DFT results

DFT (r2SCAN) run on Sr3Mg2CdZn3Sb6 in P31m finished: total magnetic moment per atom = 0.00 μ_B/atom
DFT (r2SCAN) run on Ti3BeB5 in P-62m finished: shear modulus = 243 GPa, elastic modulus = 542 GPa
DFT (r2SCAN) run on MoNS in P63/mmc, No. 194 finished: high-frequency dielectric constant ε_∞ (r2SCAN) = 12.73
DFT (r2SCAN) run on HfSnO4 in Cmmm, temperature: 300 finished: κ_L along the highest-κ direction at 300 K (r2SCAN, BTE) = 46.20 W/m·K, directionally averaged lattice thermal conductivity κ_l at 300 K for a monoisotopic composition (Peierls–Boltzmann equation, r2SCAN) = 33.29 W/m·K, proportion of heat-carrying phonon scattering due to four-phonon interactions in an r2SCAN BTE calculation at 300 K = 3.9 %, κ-weighted median phonon MFP (r2SCAN, BTE, 300 K) = 74.4 nm, BTE-calculated LTC along the a axis at 300 K using r2SCAN = 25.04 W/m·K, b-axis lattice thermal conductivity at 300 K from the Boltzmann transport equation with r2SCAN = 26.81 W/m·K
DFT (r2SCAN) run on Fe6Si2B in P-62m, No. 189 finished: ΔH_f = -0.27 eV per atom
DFT (r2SCAN) run on Li2PdSn(210) surface in F-43m, No. 216 finished: E_vac − E_F = 3.70 eV
DFT (r2SCAN) run on Li3Zn in Pm-3m, No. 221 finished: bulk modulus K = 23 GPa
G0W0 with spin-orbit coupling run on NaLiCa4Sb2O2 in P2/m finished: calculated energy band gap = 2.19 eV
DFT-LDA run on TaCr2 in Fd-3m finished: average volume per atom = 13.1 Å³ per atom; vs lab value: TaCr2 (P63/mmc): volume = 14.11 Å³/atom (diffraction)
DFT (r2SCAN) run on Sr4ZnSi7 in P3m1, No. 156 finished: volumetric mass density = 3.63 g/cm3, energy relative to competing phases = 22 meV/atom, cohesive energy = 3.89 eV per atom, D(E_F) = 0.23 per eV per atom
DFT (r2SCAN) run on NaZnSnSb(101) surface in P21, No. 4 finished: specific surface energy = 0.43 J/m2
a learned potential, quasi-harmonic to first order, on a structure that the potential relaxed and DFT didn't run on MgP2N4 in R-3, No. 148 finished: average linear thermal expansion coefficient at 300 K (machine-learning potential) = 1.5 10⁻⁶/K, mean linear thermal expansion coefficient from 300 to 1000 K predicted by a machine-learning potential = 3.1 10⁻⁶/K, average Grüneisen parameter at 300 K from a machine-learning potential = 0.43, (∂P/∂T)_V at 300 K from a machine-learned interatomic potential = 0.93 MPa/K, lattice thermal expansion coefficient (1/a)(da/dT) at 300 K with an ML potential = 0.9 10⁻⁶/K, linear thermal expansion coefficient along the b axis at 300 K from a machine-learned potential = 0.9 10⁻⁶/K
Boltzmann equation in r2SCAN, with Ge's mass set to 118.7 run on chalcopyrite CdGeP2 in I-42d, temperature: 300, mass of: Ge, mass: 118.7 finished: directionally averaged κ_L at 300 K from the r2SCAN phonon BTE with one element's mass altered = 17.01 W/m·K, maximum directional κ_L at 300 K from the r2SCAN phonon Boltzmann transport equation with one element's mass modified = 17.14 W/m·K, r2SCAN BTE phonon thermal conductivity κ_ph in the direction of poorest heat conduction at 300 K, with one element assigned a different mass = 16.94 W/m·K, κ_L,max/κ_L,min at 300 K (r²SCAN, BTE, mass of one element modified) = 1.01, mean phonon thermal conductivity of the isotopically pure crystal at 300 K from the Boltzmann transport equation in r2SCAN, with the mass of one element altered = 18.00 W/m·K, mean fractional linewidth ⟨Γ/ω⟩ at T = 300 K from the phonon BTE (r2SCAN, one element assigned a different mass) = 0.48 %
DFT (r2SCAN) run on chalcopyrite ZnSnP2 finished: κ_L along the highest-κ direction at 300 K (r2SCAN, BTE) = 38.85 W/m·K
r2SCAN+U run on Li2NiSnO4 in P4122, No. 91 finished: average volume per atom = 9.8 Å³ per atom
DFT (r2SCAN) run on Cu3Rh4O8 in R-3m, No. 166 finished: average volume per atom = 12.5 Å³ per atom